Formula & Symmetry & Case & expt. & Theory & Result \\
\hline
NbO$_6$Sr$_2$Ti & P4/mmm & +4.5% biaxial strain in the (001) plane & - & PBEsol & lattice constant a 4.137 Å; c-axis lattice parameter 7.757 Å; mass density 5.152 g/cm^3; average nearest-neighbour interatomic distance 2.150 Å; shortest O–neighbor distance in the first coordination shell 1.923 Å; longest O bond length in the first coordination shell 2.069 Å \\
Al$_6$As$_6$GaSb & R3m & - & - & PBE & lattice constant a 4.106 Å; c-axis lattice parameter 70.42 Å; mass density 3.891 g/cm^3; average nearest-neighbour interatomic distance 2.494 Å \\
ClO$_8$Pb$_2$Se$_2$V & P2$_1$ & - & a = 8.333, b = 5.317, c = 10.71 Å (single crystal, 293 K, single-crystal X-ray diffraction, on the paper's own axes); ClO8Pb2Se2V (monoclinic): density 5.926 g/cm³ (calculated from X-ray cell) & r2SCAN & lattice constant a 8.388 Å; cell parameter along the b axis 5.298 Å; c-axis lattice parameter 10.73 Å; mass density 5.907 g/cm^3; average nearest-neighbour interatomic distance 1.905 Å; cell angle beta (conventional cell) 112.0 deg \\
GeSi$_4$ & R3m & -0.75% biaxial strain in the (0001) plane & - & PBEsol & lattice constant a 3.844 Å; c-axis lattice parameter 47.55 Å; mass density 3.029 g/cm^3; average nearest-neighbour interatomic distance 2.354 Å; shortest Si–neighbor distance in the first coordination shell 2.347 Å; longest Si bond length in the first coordination shell 2.398 Å \\
Y2Ni3PCl & R3m & - & - & PBE & lattice constant a 5.334 Å; c-axis lattice parameter 15.04 Å; mass density 5.652 g/cm^3; average nearest-neighbour interatomic distance 2.391 Å \\
AlCoCuW & P4mm & - & - & r2SCAN & lattice constant a 2.797 Å; c-axis lattice parameter 6.470 Å; mass density 10.93 g/cm^3; average nearest-neighbour interatomic distance 2.464 Å; shortest Cu–neighbor distance in the first coordination shell 2.474 Å; longest Cu bond length in the first coordination shell 2.805 Å \\
LiO$_2$Sb & P3m1 & at 1 GPa & - & PBE+D3(BJ) & lattice constant a 3.823 Å; mass density 4.589 g/cm^3; average nearest-neighbour interatomic distance 2.098 Å; shortest Sb–neighbor distance in the first coordination shell 1.981 Å; longest Sb bond length in the first coordination shell 1.981 Å; volumetric strain -1.791 % \\
PdSi$_2$Ti & P2$_1$/m & - & - & PBEsol & lattice constant a 4.869 Å; cell parameter along the b axis 3.518 Å; c-axis lattice parameter 6.869 Å; mass density 5.951 g/cm^3; average nearest-neighbour interatomic distance 2.420 Å; cell angle beta (conventional cell) 93.36 deg \\
O$_9$ReW$_2$ & P$\bar{3}$m1 & -1% uniaxial strain along [11-20] & - & LDA & lattice constant a 5.339 Å; c-axis lattice parameter 6.570 Å; mass density 7.191 g/cm^3; average nearest-neighbour interatomic distance 1.875 Å; shortest Re–neighbor distance in the first coordination shell 1.869 Å; longest Re bond length in the first coordination shell 1.871 Å \\
AlBGaN$_3$ & P3m1 & at 3 GPa & - & PBE & lattice constant a 2.978 Å; c-axis lattice parameter 14.62 Å; mass density 4.426 g/cm^3; average nearest-neighbour interatomic distance 1.735 Å; shortest B–neighbor distance in the first coordination shell 1.512 Å; longest B bond length in the first coordination shell 1.513 Å \\
AgInMo$_2$O$_8$ & I$\bar{4}$ & - & - & PBE & lattice constant a 5.165 Å; c-axis lattice parameter 11.46 Å; mass density 5.893 g/cm^3; average nearest-neighbour interatomic distance 1.897 Å; shortest O–neighbor distance in the first coordination shell 1.797 Å; longest O bond length in the first coordination shell 1.798 Å \\
Janus SnSSe & P3m1 & - & - & PBE+D3(BJ) & lattice constant a 3.753 Å; c-axis lattice parameter 5.908 Å; mass density 5.293 g/cm^3; average nearest-neighbour interatomic distance 2.643 Å \\
AgMo$_3$S$_3$ & P6$_3$/m & - & - & LDA & lattice constant a 7.825 Å; c-axis lattice parameter 4.385 Å; mass density 7.027 g/cm^3; average nearest-neighbour interatomic distance 2.493 Å \\
B$_6$Mn$_2$Ti & R$\bar{3}$m & - & - & PBE & lattice constant a 5.186 Å; c-axis lattice parameter 9.245 Å; mass density 5.151 g/cm^3; average nearest-neighbour interatomic distance 1.917 Å \\
GeN$_8$Si$_2$Sn$_3$ & C2 & +1.5% biaxial strain in the (001) plane & - & PBEsol & lattice constant a 9.906 Å; cell parameter along the b axis 7.246 Å; c-axis lattice parameter 6.822 Å; mass density 5.633 g/cm^3; average nearest-neighbour interatomic distance 1.822 Å; shortest Sn–neighbor distance in the first coordination shell 2.022 Å \\
K$_2$Mn$_8$O$_{17}$ & C2/m & - & - & PBE+U & lattice constant a 15.48 Å; cell parameter along the b axis 3.865 Å; c-axis lattice parameter 11.68 Å; cell angle beta (conventional cell) 96.80 deg \\
MgO$_3$Zn$_2$ & P6$_3$mc & at 12 GPa & - & r2SCAN & lattice constant a 3.188 Å; c-axis lattice parameter 15.02 Å; mass density 5.099 g/cm^3; average nearest-neighbour interatomic distance 1.925 Å; shortest Zn–neighbor distance in the first coordination shell 1.929 Å; longest Zn bond length in the first coordination shell 1.946 Å \\
As$_{12}$Co$_4$Er & Im$\bar{3}$ & - & - & PBE & lattice constant a 8.369 Å \\
CNbSY & R3m & at 3 GPa & - & r2SCAN & lattice constant a 3.435 Å; c-axis lattice parameter 18.33 Å; mass density 6.007 g/cm^3; average nearest-neighbour interatomic distance 2.377 Å; shortest S–neighbor distance in the first coordination shell 2.601 Å; longest S bond length in the first coordination shell 2.803 Å \\
RbK3Mn2F12 & P-4m2 & - & - & PBE+U & lattice constant a 5.984 Å; c-axis lattice parameter 8.454 Å \\
CoFe & Cmme & - & CoFe (phase not stated): density 8031 kg/m³ & PBE & lattice constant a 2.815 Å; cell parameter along the b axis 4.029 Å; c-axis lattice parameter 8.036 Å; mass density 8.364 g/cm^3; average nearest-neighbour interatomic distance 2.442 Å \\
Ge$_2$SbScTe$_5$ & P3m1 & at 2 GPa & - & rev-vdW-DF2 & lattice constant a 4.157 Å; c-axis lattice parameter 16.82 Å; mass density 6.268 g/cm^3; average nearest-neighbour interatomic distance 2.902 Å; shortest Te–neighbor distance in the first coordination shell 2.867 Å; longest Te bond length in the first coordination shell 3.225 Å \\
Co$_4$GeSi$_3$ & R3 & +1.5% biaxial strain in the (0001) plane & - & r2SCAN & lattice constant a 6.348 Å; c-axis lattice parameter 7.631 Å; mass density 7.345 g/cm^3; average nearest-neighbour interatomic distance 2.309 Å; shortest Ge–neighbor distance in the first coordination shell 2.326 Å; longest Ge bond length in the first coordination shell 2.787 Å \\
N$_5$Sc$_3$Y$_2$ & I4/mmm & - & - & PBEsol & lattice constant a 3.294 Å; c-axis lattice parameter 23.09 Å; mass density 5.072 g/cm^3; average nearest-neighbour interatomic distance 2.238 Å \\
tetragonal WSi2 & I4/mmm & -2.4% uniaxial strain along [110] & unstrained WSi2 (I4/mmm): density 9.8 g/cm³; unstrained WSi2 (tetragonal, I4/mmm): a = 3.21, c = 7.88 Å & PBEsol & lattice constant a 3.170 Å; c-axis lattice parameter 7.854 Å; mass density 10.10 g/cm^3; average nearest-neighbour interatomic distance 2.566 Å; shortest Si–neighbor distance in the first coordination shell 2.566 Å; longest Si bond length in the first coordination shell 2.628 Å \\
GeO$_8$Si$_3$ & Immm & - & - & PBEsol & lattice constant a 5.463 Å; cell parameter along the b axis 5.991 Å; c-axis lattice parameter 6.040 Å; mass density 4.786 g/cm^3; average nearest-neighbour interatomic distance 1.778 Å; shortest O–neighbor distance in the first coordination shell 1.762 Å \\
LuZn3PAs2 & P-6m2 & +1% uniaxial strain along [0001] & - & LDA & lattice constant a 4.320 Å; c-axis lattice parameter 10.31 Å; mass density 5.497 g/cm^3; average nearest-neighbour interatomic distance 2.368 Å; shortest Lu–neighbor distance in the first coordination shell 2.494 Å; longest Lu bond length in the first coordination shell 2.494 Å \\
Nb$_3$NiZn & I4mm & - & - & PBE & lattice constant a 3.292 Å; c-axis lattice parameter 14.74 Å; mass density 8.373 g/cm^3; average nearest-neighbour interatomic distance 2.720 Å; shortest Ni–neighbor distance in the first coordination shell 2.657 Å; longest Ni bond length in the first coordination shell 3.292 Å \\
Ba$_2$O$_6$TiZr & P4/mmm & +2% uniaxial strain along [110] & - & PBE & lattice constant a 4.186 Å; c-axis lattice parameter 8.197 Å; mass density 5.896 g/cm^3; average nearest-neighbour interatomic distance 2.206 Å; shortest Ba–neighbor distance in the first coordination shell 2.869 Å; longest Ba bond length in the first coordination shell 2.995 Å \\
Bi6Se2Te7 & C2/m & - & - & r2SCAN+D3(BJ) & lattice constant a 7.508 Å; cell parameter along the b axis 13.03 Å; c-axis lattice parameter 10.64 Å; mass density 7.549 g/cm^3; average nearest-neighbour interatomic distance 2.991 Å; cell angle beta (conventional cell) 103.0 deg \\
BiFe$_2$O$_6$Ti & R3 & -1% biaxial strain in the (0001) plane & - & PBEsol & lattice constant a 5.217 Å; c-axis lattice parameter 14.24 Å; mass density 6.894 g/cm^3; average nearest-neighbour interatomic distance 1.977 Å; shortest Fe–neighbor distance in the first coordination shell 1.943 Å; longest Fe bond length in the first coordination shell 2.134 Å \\
TaSiC2 & P63mc & +1.5% uniaxial strain along [1-100] & - & PBE & lattice constant a 3.246 Å; c-axis lattice parameter 11.10 Å; mass density 7.716 g/cm^3; average nearest-neighbour interatomic distance 1.972 Å; shortest Si–neighbor distance in the first coordination shell 1.942 Å; longest Si bond length in the first coordination shell 1.959 Å \\